Computed values

hybrid DFT (HSE06) run on W2MoSi in Ama2, on the lattice of V2MoSi finished: calculated band gap = 0.00 eV
hybrid DFT (HSE06) run on AlBN2 in No. 31, at 8 gigapascals finished: calculated band gap = 5.71 eV
hybrid DFT (HSE06) run on MnS in I-4m2 finished: calculated band gap = 3.60 eV
hybrid DFT (HSE06) run on ordered CdGe0.5Sn1.5Se3 in No. 12 finished: calculated band gap = 0.00 eV
HISS run on Sr2Au3Ge in No. 166, ε_biax = +0.75% in the (0001) plane finished: calculated band gap = 0.00 eV
DD-RSH-CAM run on CdGa2Se3Te in No. 1 finished: calculated band gap = 2.42 eV
r2SCAN+rVV10 run on MnAg2AuS4 in No. 121, ε_biax = -0.5% in the (001) plane finished: calculated band gap = 0.00 eV
DFT (LDA) run on Fe4Al3Si in P4/mmm finished: calculated band gap = 0.00 eV
DFT (r2SCAN) run on KLi5F6 in No. 12 finished: calculated band gap = 8.51 eV
hybrid DFT (HSE06) run on Pt5GaP in No. 123, in the Pt5SnP lattice finished: calculated band gap = 0.00 eV
DFT-PBEsol run on PbSiN2 in No. 122 finished: calculated band gap = 0.34 eV
HISS run on CdY2Ag in P4/mmm finished: calculated band gap = 0.00 eV
DFT-PBEsol run on ordered In0.5Al0.5N in No. 156 finished: calculated band gap = 0.93 eV [measured: In0.5Al0.5N (alloy, wurtzite, P63mc): optical gap 2.56 eV (film, sputtered on sapphire, degenerate n-type 10^20-10^21 cm-3, Burstein-Moss shifted)]
HISS+SOC run on Ti3MoN4 in No. 187, in the W3MoN4 lattice finished: calculated band gap = 0.00 eV
hybrid DFT (HSE06) run on MgZnGeSe4 in I-4, on the lattice of ZnCdGeSe4 finished: calculated band gap = 2.85 eV
hybrid DFT (HSE06) run on Ba2YAuO6 in No. 225 finished: calculated band gap = 3.34 eV
hybrid DFT (HSE06) run on Au3InSnBi in R3, +3.6% shear strain between [11-20] and [1-100] finished: calculated band gap = 0.00 eV
PBEsol+D3 run on GeSi5C6 in P31m finished: calculated band gap = 2.19 eV
hybrid DFT (HSE06) run on BaNb2O6 in No. 12 finished: calculated band gap = 5.08 eV [measured: BaNb2O6 (C2221): band gap 3.84 eV (powder, diffuse reflectance)]
hybrid DFT (HSE06) run on ZnCd2S2Se in No. 44 finished: calculated band gap = 2.02 eV
HSE12+SOC run on Hf2Ga in I4/mcm finished: calculated band gap = 0.00 eV [measured: band gap 0 eV (C16 (Al2Cu type), a metal, no gap)]
mTASK run on CaPN in P21/m, on the lattice of CaAsN finished: calculated band gap = 0.00 eV
WC run on LiRhPdZn in F-43m finished: calculated band gap = 0.00 eV
DD-RSH-CAM run on HfZrTiTeS5 in No. 1 finished: calculated band gap = 1.01 eV
hybrid DFT (HSE06) run on Ca2PtN2 in No. 139 finished: calculated band gap = 0.00 eV
WC run on MgSiPAs in No. 24 finished: calculated band gap = 1.08 eV
r2SCAN0 run on ordered Ge0.2Si0.8C in No. 119 finished: calculated band gap = 3.15 eV
DFT (LDA) run on BaCoIrCu in No. 8 finished: calculated band gap = 0.00 eV
hybrid DFT (HSE06) run on Nb2TaVC4 in No. 166 finished: calculated band gap = 0.00 eV
hybrid DFT (HSE06) run on Mg2HgO3 in P-6m2 finished: calculated band gap = 0.59 eV
RS-DDH run on KMgBi in P4/nmm finished: calculated band gap = 1.07 eV [measured: band gap 0.02 eV (single crystal, 5.2 K, scanning tunnelling spectroscopy)]
TPSS run on Ca5MgGe2O2 in Imm2 finished: calculated band gap = 0.00 eV